First-principles data

## BaPd6Ge4 (No. 187), In_{Ge} (9-fold site), 1 out of 12
r2SCAN results
DOS within ~0.4 eV of E_F: 0.393 states/eV per atom

## Ti2Rh (No. 139), Pd_{Rh}, 1 out of 9
r2SCAN results
a: 3.051 angstrom
lattice constant c: 9.845 angstrom
average distance from the impurity site to the 8 nearest atoms: 2.701 angstrom
ΔV_atom/V_atom: 0.496 %

## CsSbF4(100) slab (No. 5), 11.3 Å thick layer
mBEEF results
CBM depth below vacuum: 2.36 eV

## Fe11Si (No. 65)
r2SCAN results
remark: doubtful
lowest zone-centre optic mode frequency (negative when imaginary): 123.2 1/cm

## YCuP (I41md), (110) surface, 4.1 Å film
HSE06 results
remark: doubtful: it includes the strain energy of another functional's geometry
E_surf: 1.35 J/m^2

## Rb2NaLiTe2 (P-4m2)
PBEsol results
bulk modulus B_0: 19 GPa

## SrCaIr3Rh (R3m)
PBEsol results
volume per atom: 18.0 Å³ per atom

## ScPtPdZn (No. 119), v_{Pt}^{0}, supercell size: 32 atoms, reference: pure elements
PBEsol results
defect formation energy: 2.53 eV

## rhombohedral perovskite LaGaO3, Ti_{Ga}, 12.5% Ti doping
r2SCAN results
total spin magnetic moment of the cell: 1 Bohr magnetons
maximum local spin moment: 0.675 Bohr magnetons

## KMnVF6(11-20) slab (No. 149), 8.2 Å thick layer
r²SCAN+rVV10 results
CBM depth below vacuum: 4.25 eV

## rhombohedral Bi2Se3 (No. 166), Ca_{Bi}, 1 out of 14
HSE06+D3(BJ) results
computed largest spacing between adjacent energy levels near the Fermi level: 1.000 eV
computed occupied-unoccupied gap: 0.000 eV
observed: undoped Bi2Se3 (trigonal layered, R-3m): band gap = 0.2 eV (optical measurement)

## NiSi2 (Fm-3m), Ir substituting for Si, 1 in 16
r2SCAN results
DOS within ~0.4 eV of E_F: 0.292 states/eV per atom

## Hf3Sn2Se5Te5 (No. 1), v_{Se}^{0} (site 5 of 5), supercell size: 30 atoms, reference: pure elements
MACE-MPA-0 (machine-learned potential) results
remark: doubtful: it includes the strain energy of another functional's geometry
defect formation energy: 2.78 eV

## LiSbS (No. 11)
PBEsol results
remark: without LO-TO splitting
maximum zone-center phonon frequency (no LO-TO splitting): 398 1/cm

## CaRuCoSi2 (No. 119)
r2SCAN results
computed bandgap: 0.00 eV

## NiCu3(001) slab (No. 59), 4.3 Å thick layer
HSE06 results
DOS within ~0.2 eV of E_F: 0.341 states/eV per atom

## Ti2Pt2Pd(100) slab (No. 127), 10.9 Å thick layer
HISS+SOC results
DOS within ~0.2 eV of E_F: 0.506 states/eV per atom

## ordered Sn0.125Si0.375Ge0.5 (No. 42), In_{Sn}, 1 out of 4
r2SCAN results
a: 7.996 angstrom
b lattice parameter: 16.07 angstrom
lattice constant c: 11.42 angstrom
average distance from the impurity site to the 4 nearest atoms: 2.596 angstrom
ΔV_atom/V_atom: -0.028 %

## La6C2BiSb (No. 225)
r²SCAN+SOC results
DOS within ~0.4 eV of E_F: 0.692 states/eV per atom
ΔE_mix vs. Pm-3m La3CSb and Pm-3m La3CBi: 0.842 meV/atom

## ScRh2NiB (No. 123), v_{Rh}^{0}, supercell of 30 atoms
rev-vdW-DF2 results
DOS within ~0.4 eV of E_F: 0.263 states/eV per atom

## La2CoCuO6 (No. 148)
PBEsol results
a: 5.471 angstrom
lattice constant c: 12.95 angstrom

## In4Ga3P6As (No. 44), Sn_{P} (site 6 of 6), 1 out of 12
HSE06 results
computed largest spacing between adjacent energy levels near the Fermi level: 0.507 eV
computed occupied-unoccupied gap: 0.000 eV

## H2P2ZrO6 (No. 147), two-dimensional structure, layer count 1
LDA results
computed minimum direct energy gap: 4.746 eV

## RbK3Cu2As2 (Pm), neutral Rb vacancy, 32-atom cell, from the pure elements
r2SCAN results
defect formation energy: 1.18 eV